Calculations on monoclinic Cu₂GaAlO₄ (space group C2/m, #12) with PBE+U yield a mean atomic volume of 10.9 Å³/atom.
Calculations on cubic nickel diarsenide (space group Pa-3, #205) (in the unit cell of PtAs₂) with DFT-PBEsol yield an electronic DOS in a window of about ±0.4 eV centered on the Fermi energy of 0.409 states/eV per atom.
Calculations on TaNb3C4 (space group R-3m) with MACE-MPA-0 (machine-learned potential) yield a bulk modulus B of 346 GPa.
With DFT-PBEsol, we obtain for orthorhombic KYPdO₃ (space group Imm2, #44) a mean atomic volume of 13.7 Å³/atom.
With DFT-PBEsol, we obtain for orthorhombic KLaZr₂O₆ (space group Pmm2, #25) (in the unit cell of KLaTi₂O₆) a nearest-neighbor distance averaged over all atoms of 2.076 Å and an average nearest-neighbor distance at the 6-coordinate Zr site of 1.972 Å.
Calculations on trigonal BaSrHgSb₂ (space group P3m1, #156) with PET-OMAD-S (machine-learned potential) yield a shear modulus (VRH average) of 15.16 GPa, a modulus of elasticity (Hill average) of 39.59 GPa, a second-order elastic constant C11 of 59.30 GPa, a second-order elastic constant C12 of 32.16 GPa, a second-order elastic constant C13 of 19.03 GPa and a second-order elastic constant C33 of 50.42 GPa.
With SevenNet-l3i5 (machine-learned potential), we obtain for tetragonal Ge₂ZrTiO₆ (space group I4mm, #107) a wavenumber of the lowest-lying optical phonon at the Brillouin zone centre (negative if imaginary) of -163.5 1/cm.
With HSE06@PBE, we obtain for a two-dimensional crystal of gallium(II) selenide an electron affinity of 3.45 eV.
With DFT-PBE, we obtain for tetragonal YOCl (space group P4/nmm) a mean atomic volume of 17.2 Å³/atom. Experimentally, it has a volume of 16.75 Å³/atom (diffraction).
With DFT-PBE, we obtain for trigonal Na₃TaNb₂O₉ (space group P-3m1, #164) a unit-cell parameter a of 5.618 Å, a length of lattice vector c of 6.881 Å, a calculated density of 5.118 g/cc, a nearest-neighbor distance averaged over all atoms of 2.148 Å, a minimum first-shell distance around O of 1.983 Å and a longest O–X distance (X = first-shell neighbor) of 1.991 Å.
With revPBE, we obtain for trigonal GaBSb₂ (space group P3m1, #156) (remark: without LO-TO splitting) a maximum zone-center phonon frequency (no LO-TO splitting) of 521 1/cm.
Calculations on orthorhombic HfF₂I₂ (space group Cmmm, #65) with PBE+D3(BJ) yield a mean atomic volume of 30.9 Å³/atom.
Calculations on wurtzite magnesium telluride (space group P6₃mc, #186) ((0001) in-plane biaxial strain of +1%) with DFT-PBE yield a mean atomic volume of 34.9 Å³/atom. Experiment gives unstrained MgTe (P63mc) a volume of 33.00 Å³/atom (diffraction).
Calculations on monoclinic SnGe₂Te₃ (space group Cm, #8) ((100) in-plane biaxial strain of -1%) with PET-OMat-S (machine-learned potential) yield an E(ε) − E(0) of 1.774 meV atom⁻¹ and an average in-plane stress (σxx + σyy)/2 (tensile > 0) of -0.937 GPa.
With DFT-PBE, we obtain for gray tin (elemental tin) a bulk modulus B of 36 GPa. As measured, it has a bulk modulus of 42.6 GPa (α (diamond cubic)).
With DFT-PBE, we obtain for trigonal InY₃Al₂N₆ (space group P3m1, #156) a calculated direct band gap of 1.395 eV.